Simulation summary

| crystal | space group | case | theory | remark | result | measured |
|---|---|---|---|---|---|---|
| CrSiTe3 | R-3 | - | r²SCAN+D3(BJ) | - | V/N 27.7 Å³/atom | - |
| ZnS | P3m1 | -1% biaxial strain in the (11-20) plane | DFT-PBEsol | - | lowest optical phonon frequency at Γ (imaginary shown as negative) 27.02 1/cm; one-third of the trace of the high-frequency dielectric tensor 6.084; orientationally averaged refractive index in the long-wavelength limit 2.466 | unstrained ZnS (F-43m): refractive index = 2.26 (infrared ATR material); unstrained ZnS (phase not stated): electronic permittivity = 5.2 |
| SiHF3 | Cmc21 | at 6 GPa | DD-r²SCANH | - | computed lowest direct bandgap 13.59 eV | - |
| Ba$_3$Lu$_2$S$_6$ | #139 | - | r²SCAN-L | - | V/N 29.1 Å³/atom | - |
| Ca2AuO2Br | R-3m | -4.5% biaxial strain in the (0001) plane | DD-RSH-CAM | - | computed lowest direct bandgap 4.847 eV | - |
| MgAg$_2$GeSe$_4$ | #121 | - | DFT-r2SCAN | - | ΔH$_f$ -0.53 eV/atom | - |
| InSb | - | +3.6% axial strain along [110] at fixed cross-section | GAM | - | computed VBM–CBM gap 0.00 eV | unstrained InSb (zinc blende, F-43m): band gap = 0.17 eV (300 K, FTIR transmittance) |
| MnAgF6 | R-3 | - | DFT-r2SCAN | without LO-TO splitting | maximum zone-center phonon frequency (no LO-TO splitting) 599 1/cm | - |
| BaCa$_3$Ge$_8$ | #155 | -4.5% axial strain along [0001] at fixed cross-section | DFT-r2SCAN | - | mean nearest-neighbour distance 2.672 Å; d$_{min}$(Ge–first shell) 2.453 Å; maximum first-shell bond length around germanium 2.477 Å | - |
| CaAu$_2$Si | #166 | using the CaCu$_2$Si cell parameters | BEEF-vdW | - | DOS near E$_F$ (about ±0.2 eV) 0.387 states/eV per atom; mean carrier speed at the Fermi energy 8.215 10⁵ m/s | - |
| Ba$_6$In$_4$AsP$_7$ | #1 | - | r²SCAN+D4 | - | CBM effective mass 0.43 m₀ | - |
| ScInAlN$_3$ | #156 | uniaxial [1-100] strain of -0.75% | DFT-PBEsol | - | V/N 10.7 Å³/atom | - |
| Zr$_2$S$_3$Te | #156 | - | rVV10 | - | lowest optical phonon frequency at Γ (imaginary shown as negative) 26.31 1/cm | - |
| Al$_3$Ga$_5$P$_3$As$_4$Sb | #6 | - | DFT-PBEsol | - | V/N 22.5 Å³/atom | - |
| Ga3AlN4 | P3m1 | - | vdW-DF3-opt2 | - | V/N 11.3 Å³/atom | - |
| ZnAsP | #24 | - | AM05 | - | harmonic average of the effective mass of holes over crystal directions 0.217 m₀ | - |
| KNaCdSnS$_4$ | #82 | - | DFT-r2SCAN | - | computed VBM–CBM gap 2.47 eV | - |
| TaPt | #129 | - | DFT-HSE06 | - | computed VBM–CBM gap 0.00 eV | TaPt (phase not stated): band gap = 0 eV (a metal, no gap) |
| Ca2Zn5O7 | R3m | - | DFT-r2SCAN | without LO-TO splitting | maximum zone-center phonon frequency (no LO-TO splitting) 638 1/cm | - |
| MgPtAs | F-43m | - | DFT-PBEsol | - | V/N 18.4 Å³/atom | - |
| Cd$_3$ZnTe$_3$S | #25 | - | TASK | - | CBM effective mass 0.16 m₀ | - |
| Mg2ScCu | F-43m | - | DFT-r2SCAN | - | e-ph coupling constant 0.247; electronic mean free path ℓ at 300 K 8.768 nm | - |
| Ti$_5$MoAl$_2$C$_4$ | #156 | - | HSE12s | - | V/N 12.3 Å³/atom | - |
| delafossite PdCoO2 | R-3m | -0.75% uniaxial strain along [1-100] | DFT-HSE06 | - | lowest optical phonon frequency at Γ (imaginary shown as negative) 171.8 1/cm | - |